First-principles data

trigonal palladium platinum telluride (PdPtTe₂) (P3̄m1), 3 + 3 superlattice by SevenNet-l3i5 (machine-learned potential) => V/N 22.5 Å^3/atom
tetragonal titanium(IV) oxide (I4₁/amd) by HSE06 => V/N 24.0 Å^3/atom [measured: TiO2 (P42/mnm): volume 10.41 Å³/atom (diffraction)]
TaNbAs4 (P2/c), 2 + 2 superlattice by PBEsol => V/N 17.7 Å^3/atom
orthorhombic Ru-Al compound RuAl₂ (Pnma) by HSE06 => V/N 13.7 Å^3/atom
rhombohedral ordered Mg₀.₅Zn₀.₅CN₂ (R3̄m), 2 + 2 superlattice by PET-OMAD-S (machine-learned potential) => V/N 10.7 Å^3/atom
orthorhombic ordered Pd₃Se₀.₅S₀.₅ (Amm2), 1 + 1 superlattice by PBEsol => V/N 15.6 Å^3/atom
cubic Pd-Ga compound PdGa (Pm3̄m) by rev-vdW-DF2 => V/N 15.0 Å^3/atom [measured: PdGa (P213): volume 14.68 Å³/atom (295 K, diffraction)]
trigonal La₂AuZnSiGe (P3m1), 2 + 2 superlattice by SOGGA => V/N 22.3 Å^3/atom
Os4Al (I4/m) by r2SCAN => V/N 14.1 Å^3/atom
MgCdTe2 (P4/mmm), 1 + 1 superlattice by TPSS => V/N 27.5 Å^3/atom
hexagonal Y-Ru-Ni compound YRu₃Ni₂ (P6/mmm) by PET-OMat-S (machine-learned potential) => V/N 15.6 Å^3/atom
cubic La-Ag-Pb compound La₂AgPb (Fm3̄m) by r2SCAN => V/N 30.2 Å^3/atom